DFT results

At the PBE level, ordered PbHf0.5Ti0.5O3 [P4mm] (at p = 15 GPa) shows a cell volume per atom of 12.5 A^3/atom.
At the GLLB-SC level, GeSiO4 [P21] (+1.5% biaxial strain in the (001) plane) (remark: doubtful) shows a direction-averaged hole mass m_h (harmonic mean) of 2.666 m_e.
According to PBE, PbC3O8 [Cmmm] has a theoretical band gap of 0.00 eV.
According to PBEsol, AuInSe2 [P-4m2] has a cell volume per atom of 27.2 A^3/atom.
At the TPSS level, Li4RuIrO6 [C2] (+2.4% biaxial strain in the (010) plane) shows a largest on-site spin moment of 1.671 μB.
At the PET-OMat-S (machine-learned potential) level, HgMn3Te4 [P-3m1] shows a modulus of rigidity (Hill average) of 7.98 GPa, a modulus of elasticity (Hill average) of 20.14 GPa, an elastic tensor component C11 of 39.73 GPa, an elastic tensor component C12 of 10.05 GPa, an elastic tensor component C13 of 7.18 GPa and an elastic tensor component C33 of 14.36 GPa.
At the MACE-MPA-0 (machine-learned potential) level, Mg2Co3Ni3C2 [P4mm] shows a cell volume per atom of 10.9 A^3/atom.
According to PET-OMat-S (machine-learned potential), MnCoPtNi [Pmmm] has a cell volume per atom of 12.5 A^3/atom.
At the PBE+D3(BJ) level, AgH4SbO4 [P2/m] shows a conduction-band effective mass of 0.59 m_e.
At the PBEsol level, TiGeO4 [Cmmm] (with the lattice vectors of SnGeO4) shows a Θ_D (elastic) of 708.2 K.
According to PBEsol, ordered Hf0.25Ti0.25Zr0.5O2 [I-42m] has a theoretical smallest valence-to-conduction band gap at the same k-point of 3.527 eV.
At the PBE level, Dy2Ti3Ni9As7 [P-6] shows an a-axis length of 9.582 Å and a unit cell dimension c of 3.811 Å.
In the lab, NaNO3 (R-3c) shows a highest zone-centre phonon of 1384 cm⁻¹ (powder, film, micro-Raman). At the LDA level, nitratine (nitrate of soda) [R-3c] (at p = 8 GPa) (remark: without LO-TO splitting) shows a highest optical phonon frequency at Γ of 1484 cm^-1.
According to vdW-DF-cx, La2Mn2O7 [Fd-3m] has a total magnetic moment per atom of 0.55 μ_B/atom.
At the PBE level, Pd3Rh [Pm-3m] shows a bulk elastic modulus of 188 GPa.
At the PET-OMAD-S (machine-learned potential) level, ordered Ta0.25Nb0.75O2 [Cmmm] shows a cell volume per atom of 11.7 A^3/atom.
According to PBEsol, layered perovskite dirubidium manganese tetrafluoride ((001) biaxial strain, ε = +1.5%) has a cell volume per atom of 17.7 A^3/atom.
According to PBE, SnSi2CGe2 [Cm] ([001], [010] shear strain component = +1.12%) has a near-Fermi-level density of states (DOS, window half-width ≈ 0.2 eV) of 0.171 states/eV per atom, a strain energy E_s of 0.501 meV per atom and a shear stress σ_s of 0.730 GPa.
According to PET-OMat-S (machine-learned potential), CoFe7B4 [Cmm2] has a cell volume per atom of 9.0 A^3/atom.
In experiments on unstrained ScPO4 (I41/amd), the volume is 10.50 Å³/atom (diffraction). At the PBEsol level, zircon-type scandium(III) phosphate ((001) biaxial strain, ε = +0.5%) shows a cell volume per atom of 10.5 A^3/atom.
At the PBE level, manganese mononitride [I-4m2] ((001) biaxial strain, ε = -1.5%) shows a total magnetic moment per atom of 0.00 μ_B/atom.
According to LAK, WSnS4 [P-6m2] (with the lattice vectors of WSnSe4) (remark: doubtful: the gap is so narrow that the bands may be crossed or inverted) has a theoretical smallest valence-to-conduction band gap at the same k-point of 1.085 eV.
At the PBE level, TaW3N4 [Amm2] (+2% biaxial strain in the (001) plane, other dimensions held) shows a mean nearest-neighbor separation of 2.229 Å, a shortest N–X distance (X in the first shell) of 2.216 Å and a maximum first-shell bond length around nitrogen of 2.274 Å.
According to HSE06@PBE, Na2TaNbO6 [P4/m] has a theoretical smallest valence-to-conduction band gap at the same k-point of 4.211 eV.